Simulation summary

MoSmO<sub>4</sub>Cl [C2/m] was studied in HSE06 (remark: 4f moments left out), where its net spin moment equals 0.00 Bohr magnetons per atom. PaRbS<sub>3</sub> [Pm-3m] was studied in r2SCAN+rVV10, where its bulk elastic modulus equals 69 GPa. LaSrAsTe [R3m] was studied in r2SCAN+rVV10, where its net spin moment equals 0.00 Bohr magnetons per atom. Within r2SCAN, MnCaGe [P6<sub>3</sub>/mmc] is found to have a net spin moment of 0.00 Bohr magnetons per atom. NiS<sub>4</sub> [P2/m] was studied in r2SCAN+rVV10, where its mass per unit volume equals 3.57 g/cc, its formation energy with respect to competing phases equals 95 meV/atom, its E<sub>coh</sub> per atom equals 3.62 eV/atom and its N(E<sub>F</sub>) equals 0.26 per eV per atom. PdSrGe<sub>3</sub> [I4mm] was studied in r2SCAN, where its formation energy from the elements equals -0.56 eV/atom. PtNaRbAs<sub>2</sub> [Pbcm] was studied in PBE0, where its DFT-PBE0 energy gap E<sub>g</sub> equals 2.29 eV. LuFe2O4 [P1] was studied in r2SCAN+U, where its largest atomic magnetic moment equals 3.86 μ_B, its saturation magnetization equals 0.00 T and its energetic preference for ferromagnetism over the lowest-lying alternative ordering equals -46 meV per magnetic atom. Experiment gives LuFe2O4 (charge-ordered layered rhombohedral-derived, R-3m) a saturation moment per atom of 0.4143 μB (magnetisation). Within r2SCAN+U, Cr<sub>2</sub>CuLiO<sub>4</sub> [P-3m1] is found to have an energy of antiparallel relative to parallel spins with identical cell and atomic positions of -34.4 meV per magnetic atom, a change in E<sub>AFM</sub> − E<sub>FM</sub> per 1% volume expansion of 3.88 meV per magnetic atom, a volume change on going from antiparallel to parallel spin order of 1.01 %, a ratio of magnetic moment magnitudes, parallel to antiparallel spin order of 1.01, a relative decrease in the AFM stabilization energy for a 1% volume expansion of 11.3 % and an E(FM) − E(AFM) with both orders on one fixed structure of 34 meV per magnetic atom. Within r2SCAN+rVV10, BaTaO<sub>5</sub>H<sub>3</sub> [P1] is found to have a mass per unit volume of 6.22 g/cc and an E<sub>coh</sub> per atom of 5.47 eV/atom. Within r2SCAN, Hf2Ti2Cu3 [P6/mmm] (remark: the magnetic order is undecided) is found to have a net spin moment of 0.00 Bohr magnetons per atom. Within PBE, scheelite-type ZrSiO<sub>4</sub> is found to have a cell volume per atom of 10.1 A^3/atom. In experiments on ZrSiO4 (I41/a), the volume is 9.81 Å³/atom (diffraction). Within r2SCAN, OsSbSe [P21/c] is found to have a G-modulus of 98 GPa and an E of 241 GPa. Na3MnScO3F2 [P3m1] was studied in r2SCAN+U, where its formation energy from the elements equals -2.84 eV/atom. Li4Hf4Os3 [I4/mmm] was studied in r2SCAN, where its bulk elastic modulus equals 60 GPa. Tl3MnI5 [I4/mcm] was studied in r2SCAN+U, where its cell volume per atom equals 39.2 A^3/atom. Mg<sub>4</sub>LaNaP<sub>4</sub> [P2/c] was studied in HSE06, where its computed energy gap equals 1.82 eV. Within r2SCAN, Ce2ScB6C3 [P6/mmm] is found to have a cell volume per atom of 11.0 A^3/atom. Within r2SCAN, RaSr2TeO6 [R3] is found to have a mass per unit volume of 6.57 g/cc and an E<sub>coh</sub> per atom of 4.94 eV/atom. AgF<sub>3</sub> [R-3c] was studied in r2SCAN, where its maximum altermagnetic splitting ΔE<sub>max</sub> equals 0.02 eV. Within PBE, WSrO<sub>4</sub> [I-42m] is found to have a computed energy gap of 4.49 eV. Within PBE, Bi<sub>2</sub>O<sub>3</sub> [P6<sub>3</sub>mc] is found to have a computed direct gap E<sub>g</sub>^dir of 1.86 eV. Measurements on Bi2O3 (β, tetragonal, P-421c) find a band gap of 2.58 eV. Ru<sub>3</sub>Sm<sub>2</sub>Na<sub>3</sub>O<sub>12</sub> [P-1] was studied in HSE06, where its mass per unit volume equals 6.11 g/cc and its formation energy with respect to competing phases equals 105 meV/atom. Within r2SCAN, IrCsF<sub>6</sub> [I-4m2] is found to have a mass per unit volume of 4.13 g/cc and an E<sub>coh</sub> per atom of 3.77 eV/atom. Ta<sub>6</sub>Al<sub>2</sub>O<sub>11</sub> [P-3m1] was studied in r2SCAN, where its cell volume per atom equals 11.7 A^3/atom. Within HSE06, BiLuLi<sub>2</sub>I<sub>6</sub> [P2<sub>1</sub>/m] is found to have a computed direct gap E<sub>g</sub>^dir of 1.71 eV. Within r2SCAN, NaCa2Al6 [I41/amd] is found to have a mass per unit volume of 2.33 g/cc, a formation energy with respect to competing phases of 4 meV/atom, an E<sub>coh</sub> per atom of 3.21 eV/atom and a N(E<sub>F</sub>) of 0.53 per eV per atom. NbZrAs [P4/nmm] was studied in r2SCAN, where its formation energy from the elements equals -0.92 eV/atom. Within r2SCAN, Co<sub>4</sub>LuB<sub>4</sub> [P4<sub>2</sub>/nmc] is found to have a largest atomic magnetic moment of 0.61 μ_B, a saturation magnetization of 0.00 T, an absolute spin polarisation at the Fermi level of 0.0 % and an energetic preference for ferromagnetism over the lowest-lying alternative ordering of -5 meV per magnetic atom. Within r2SCAN, IrRuKO<sub>6</sub> [P312] is found to have a cell volume per atom of 15.2 A^3/atom. Within HSE06, tetragonal perovskite CrKF<sub>3</sub> is found to have a computed direct gap E<sub>g</sub>^dir of 3.54 eV. D03 NiFe<sub>3</sub> was studied in PBE, where its net spin moment equals 2.16 Bohr magnetons per atom.